| formula | symmetry | case | method | remark | result | measured |
|---|---|---|---|---|---|---|
| mercury selenide | No. 36 | - | Stillinger-Weber (force field) | - | highest Γ-point phonon frequency of the simulation cell 216.3 cm⁻¹ | - |
| Ca3GeF2 | No. 63 | - | DFT-LDA | - | volume per atom 20.6 A^3/atom | - |
| Y2PtAg | No. 123 | - | GGA-PBEsol | - | second-order elastic constant C13 76.35 GPa; second-order elastic constant C33 121.4 GPa; second-order elastic constant C44 36.81 GPa; direction-averaged Drude plasma frequency 5.697 eV; Drude plasma frequency for light polarized in the basal plane 5.760 eV; Drude plasma energy ħω_p along the c axis 5.568 eV | - |
| Ta3As | No. 223 | - | HSE | - | DOS within ~0.2 eV of E_F 0.320 states/eV per atom; isotropic shear modulus μ (Hill approximation) 98.99 GPa; Young's modulus E in the Hill approximation 255.7 GPa; second-order elastic constant C11 390.7 GPa; second-order elastic constant C12 110.9 GPa; second-order elastic constant C44 78.30 GPa | - |
| RbLaAu2Br6 | No. 146 | - | evGW@r2SCAN | - | calculated VBM–CBM gap 1.71 eV | - |
| Na2La4Ta2S11O | No. 1 | at a pressure of 6 GPa | r²SCAN | without LO-TO splitting | highest Γ-point phonon frequency 637 cm⁻¹ | - |
| NiAs-type aluminum arsenide | No. 194 | [0001] axis strained uniaxially by -1% | HSE | - | volume per atom 17.9 A^3/atom | unstrained AlAs (F-43m): volume 22.67 Å³/atom (diffraction) |
| CaScAs | No. 129 | - | GGA-PBEsol | - | volume per atom 22.7 A^3/atom | - |